Simulation summary

carbon diselenide (CSe₂) (P6₃/mmc); vdW-DF-C09 (remark: doubtful: it includes the strain energy of another functional's geometry); total-energy difference E − E_R3̄c: 666.1 meV atom⁻¹
Al₃NbRu₃Ti (Pmm2); WC; electronic density of states near the Fermi level (within about 0.2 eV): 0.730 states/eV per atom
Fe3CoN4 (P-43m), +1.5% biaxial strain in the (001) plane, other dimensions held; PBEsol; computed energy band gap: 0.00 eV
ZnZr4In5 (P4/mmm); r2SCAN; E_form: -0.29 eV/atom
Au₃Zr (Pmmn), +3% biaxial strain in the (010) plane; LDA; electronic density of states near the Fermi level (within about 0.2 eV): 0.545 states/eV per atom
BaMoS₄ (I4₁/a); LAK; hole effective mass (harmonic mean over directions): 1.354 m_e
BaHf₃O₉Pb₂ (Cmmm); r2SCAN; E_form: -3.14 eV/atom
CaCdPH (R-3m), on the lattice of CaZnPH; PBEsol; G_VRH: 46.35 GPa; E_VRH: 118.8 GPa; elastic constant C11: 172.5 GPa; elastic constant C12: 82.57 GPa; elastic constant C13: 57.77 GPa
Sr3V2O8 (C2); r²SCANh; computed energy band gap: 4.95 eV; vs measured: Sr3V2O8 (R-3m): band gap 3.45 eV (powder, 295 K, UV-visible diffuse reflectance)
BeHg₃Te₄ (P4̄m2); SevenNet-0 (machine-learned potential) (remark: without LO-TO splitting); highest Γ-point phonon frequency: 416 cm^-1
Cd₆MgS₈Zn (P4̄2m), at 1 GPa; r2SCAN; hole effective mass (harmonic mean over directions): 0.431 m_e
Pt3Al (Pm-3m), +1% biaxial strain in the (111) plane; LDA; electronic density of states near the Fermi level (within about 0.2 eV): 0.683 states/eV per atom; Fermi-surface average of vF: 3.803 10⁵ m/s